Compound & Space group & Case & Method & Remark & Result & observed \\
\hline
TiAs & P63/mmc & interstitial O & LAK & in a cell of 24 atoms & binding energy of an extra oxygen atom to the host lattice 1.29 eV; volume change on inserting one O atom 13.5 Å3 & - \\
Ti$_7$Ga$_4$B$_8$ & P$\bar{6}$m2 & - & r²SCAN & - & volume 11.7 Å3/atom & - \\
Sc$_4$CoIr & F$\bar{4}$3m & - & r²SCAN & - & volume 18.7 Å3/atom & - \\
Sr$_4$Ti$_3$GeO$_{12}$(111) surface & P4/mnc & - & r²SCAN & - & specific surface energy 1.33 J m⁻² & - \\
Sc$_2$VO$_5$ & Cmc2$_1$ & - & r²SCAN+rVV10 & - & volume 12.2 Å3/atom & Sc2VO5 (I-4): volume 11.08 Å³/atom (296 K, diffraction) \\
LaBiO$_2$Se & I4$_1$/amd & - & r²SCAN & - & mass density 7.73 g/cm³; energy relative to competing phases 28 meV atom⁻¹; cohesive energy 5.10 eV atom⁻¹ & - \\
K$_8$FeSb$_7$S$_{16}$ & C2 & - & r²SCAN+rVV10 & - & largest atom-resolved magnetic moment 3.63 Bohr magnetons; magnetization 0.00 T; ferromagnetic stabilization energy relative to the lowest competing magnetic order -6 meV per magnetic atom & - \\
OsSeS & Pmn2$_1$ & - & HSE & - & calculated E$_{gap}$ 0.87 eV & - \\